First-principles data

Ca3SiS in Pm-3m by PBE => average volume per atom 28.7 Å^3/atom
t-ZrO2, +1% uniaxial deformation along [001] by CHGNet 0.3.0 (machine-learned potential) => average volume per atom 11.8 Å^3/atom; vs lab value: unstrained ZrO2 (P42/nmc): volume = 11.13 Å³/atom (diffraction)
Ga5P2As3 in R3m, rhombohedral by SevenNet-l3i5+D3(BJ) (machine-learned potential) => average volume per atom 21.6 Å^3/atom
TaNbN2 in C2/m, monoclinic by PBEsol => average volume per atom 10.4 Å^3/atom
Cs4RuPtF12 in P-3m1 by SevenNet-l3i5 (machine-learned potential) => average volume per atom 20.1 Å^3/atom
BaSr3Pb4 in Cm, +1% biaxial strain in the (001) plane by PBE => average volume per atom 39.3 Å^3/atom
In in R-3m, rhombohedral by PET-OMat-S (machine-learned potential) => average volume per atom 28.1 Å^3/atom; vs lab value: In (I4/mmm): volume = 26.02 Å³/atom (diffraction)
α-CsPbCl3, biaxial ε_∥ = -0.8%, (001) plane by PBE => average volume per atom 37.0 Å^3/atom; vs lab value: unstrained CsPbCl3 (Pm-3m): volume = 35.22 Å³/atom (diffraction)
InGa3As4 in P-43m, +2.4% biaxial strain in the (001) plane by PBEsol => average volume per atom 24.6 Å^3/atom
BaSr2Zr3O9 in P4/mmm by MACE-MPA-0 (machine-learned potential) => average volume per atom 15.0 Å^3/atom
TaN in I41md, tetragonal, biaxial ε_∥ = -1%, (110) plane by r2SCAN => average volume per atom 10.6 Å^3/atom; vs lab value: unstrained TaN (P6/mmm): volume = 11.31 Å³/atom (diffraction)
AlGaPAs in Pmc21, orthorhombic by CHGNet 0.3.0 (machine-learned potential) => average volume per atom 22.1 Å^3/atom